Computed values

1. lanthanum sesquioxide in P-3m1, trigonal, (10-10) in-plane biaxial strain of +2.4%: r²SCAN+D4 (remark: without LO-TO splitting) top zone-centre optical mode 440 cm-1 [lab value: unstrained La2O3 (P-3m1): highest zone-centre phonon = 408 cm⁻¹ (single crystal, Raman spectroscopy)]
2. ordered InSb0.5As0.5 in P-4m2, tetragonal, +3% strain along [001], no Poisson relaxation: RPBE computed energy gap 0.00 eV [lab value: InSb0.5As0.5 (alloy, zinc blende, F-43m): band gap = 0.11 eV (film, 5 K, magneto-infrared transmission)]
3. VSiCSn in P3m1, trigonal: rev-vdW-DF2 magnetic moment per atom 0.78 μ_B/atom
4. LaGe in Pnma: WC density of electronic states g(E) within roughly 0.2 eV on either side of the Fermi level 0.875 states/eV per atom
5. TaMo3S8 in Pmm2, orthorhombic, -2.4% strain along [001], no Poisson relaxation: GFN1-xTB (tight binding) (remark: doubtful: it relaxed to a cell whose proportions differ from the given one's by over 8%) density of electronic states g(E) within roughly 0.4 eV on either side of the Fermi level 0.294 states/eV per atom, ΔE vs. the undeformed cell 5.143 meV atom⁻¹, longitudinal stress in uniaxial tension (+) or compression (−) -4.052 GPa
6. NaInSnO4 in Pmc21, orthorhombic: DFT (PBEsol) CBM effective mass 0.23 m₀
7. LaYTi2O6 in P-3m1, trigonal: MACE-MPA-0 (machine-learned potential) (remark: without LO-TO splitting) top zone-centre optical mode 607 cm-1
8. ordered WS1.5Se0.5 in Cm, monoclinic, (100) in-plane biaxial strain of +1%: DFT (r2SCAN) (remark: doubtful: it includes the strain energy of another functional's geometry) ΔE vs. the undeformed cell -3.274 meV atom⁻¹
9. CaMgTe4 in P21/c, monoclinic: DFT (LDA) computed minimum direct energy gap 1.417 eV
10. magnesium metasilicate in R32, rhombohedral, +2.4% [1-100] uniaxial strain: HSE06@PBE computed minimum direct energy gap 6.768 eV [lab value: unstrained MgSiO3 (enstatite, Pbca): band gap = 8.8 eV (300 K, normal-incidence specular reflectance)]
11. 3R-MoS2 in R3m, -1.5% biaxial strain in the (0001) plane: rev-vdW-DF2 computed energy gap 0.92 eV
12. Ca2LaMn3O7 in Pmmm, orthorhombic: DFT (r2SCAN) largest local magnetic moment (spin contribution) 4.050 Bohr magnetons
13. diantimony trisulfide in R-3m, rhombohedral, (0001) in-plane biaxial strain of +0.5%: PBE+D3(BJ) lattice parameter a 3.898 Å, c-axis lattice parameter 27.04 Å, density 4.756 g cm⁻³, average distance from each atom to its closest neighbor 2.709 Å, d_min(Sb–first shell) 2.668 Å, longest Sb bond length in the first coordination shell 2.872 Å [lab value: unstrained Sb2S3 (Pnma): density = 4610 kg/m³]
14. Fe2PtNi5 in P4/mmm: DFT (PBEsol) density of electronic states g(E) within roughly 0.2 eV on either side of the Fermi level 0.759 states/eV per atom, electron spin polarization in an energy window around EF -59.70 %, largest local magnetic moment (spin contribution) 2.958 Bohr magnetons
15. ordered Ta0.5Nb0.5ZrSi2 in Pmmm, orthorhombic: DFT (PBEsol) lattice parameter a 3.707 Å, cell length b 4.671 Å, c-axis lattice parameter 7.598 Å, density 7.176 g cm⁻³, average distance from each atom to its closest neighbor 2.653 Å
16. MgSnGe2Sb4 in Cm, monoclinic, -3% [010] uniaxial strain: DFT (PBE) average volume per atom 27.2 Å³ per atom
17. C15 NbCo2: DFT (PBEsol) (remark: doubtful) magnetic moment per atom 0.01 μ_B/atom
18. YScAlN3 in C2/c, monoclinic: PET-MAD-S 1.6 (machine-learned potential) GH 128.7 GPa, VRH Young's modulus 312.0 GPa, highest Γ-point phonon frequency of the simulation cell 685.9 cm-1, ΔE relative to the Imm2 configuration 8.645 meV atom⁻¹, Poisson's ratio νH in the Hill approximation 0.212, polycrystalline longitudinal sound velocity 8.549 km s⁻¹
19. demicheleite-(Cl) (bismuth thiochloride), (001) in-plane biaxial strain of +1.5%: PET-OMat-S+D3(BJ) (machine-learned potential) ΔE vs. the undeformed cell 1.165 meV atom⁻¹, mean in-plane stress (negative in compression) 0.475 GPa
20. ordered MgS0.5Se0.5 in R-3m, rhombohedral, (11-20) in-plane biaxial strain of -1.2%: PBEsol+D3(BJ) CBM effective mass 0.30 m₀
21. NiAu2O4 in I41/a: DFT (r2SCAN) (remark: doubtful) density of electronic states g(E) within roughly 0.4 eV on either side of the Fermi level 0.331 states/eV per atom
22. LiCaP in P-62m, +2% biaxial strain in the (0001) plane, other dimensions held: GW (G0W0@PBE) computed energy gap 2.57 eV
23. Ag3CuAl8 in C222, orthorhombic, (001) in-plane biaxial strain of +0.8%: DFT (r2SCAN) average volume per atom 16.8 Å³ per atom
24. In2AlN3 in Cmc21, orthorhombic, (100) in-plane biaxial strain of +0.75%: DFT (PBEsol) hole effective mass (harmonic mean over directions) 0.258 m₀, ΔE vs. the undeformed cell 1.272 meV atom⁻¹, mean in-plane stress (negative in compression) 2.192 GPa
25. Pt6PbSi2 in P-62m, hexagonal: PET-OMAD-S (machine-learned potential) lowest ω_opt(Γ) (< 0 if imaginary) -94.04 cm-1
26. BiSbSeTe2 in Cm, monoclinic: PET-OMat-S+D3(BJ) (machine-learned potential) bulk modulus B 37 GPa
27. cadmium monosulfide in P63mc, hexagonal: PBE+D3(BJ) CBM effective mass 0.12 m₀ [lab value: CdS (wurtzite, zincblende): electron mass = 0.21 m_e (300 K)]
28. ordered SbOCl0.5Br0.5, nanosheet, in-plane uniaxial ε = +1.2%, ⊥ shortest lattice translation: DFT (LDA) CBM depth below vacuum 5.50 eV
29. TiHfCN in P4/mmm, tetragonal, (001) in-plane biaxial strain of +1.5%: DFT (LDA) density of electronic states g(E) within roughly 0.2 eV on either side of the Fermi level 0.285 states/eV per atom, Fermi velocity averaged over the Fermi surface 6.794 10⁵ m/s, ΔE vs. the undeformed cell 10.23 meV atom⁻¹, mean in-plane stress (negative in compression) 10.13 GPa
30. ordered In0.25Ga0.75Se in P3m1, trigonal: PBE+D3(BJ) hole effective mass (harmonic mean over directions) 0.177 m₀, GH 18.34 GPa, VRH Young's modulus 45.63 GPa, elastic tensor component C11 83.37 GPa, elastic tensor component C12 23.82 GPa
31. AgCu2Al in R3m, rhombohedral, under 1.5 GPa: DFT (r2SCAN) average volume per atom 13.5 Å³ per atom
32. CuPt-ordered In0.5Ga0.5Sb: DFT (PBE) (remark: doubtful: it includes the strain energy of another functional's geometry) ΔE relative to the P-4m2 configuration 5.380 meV atom⁻¹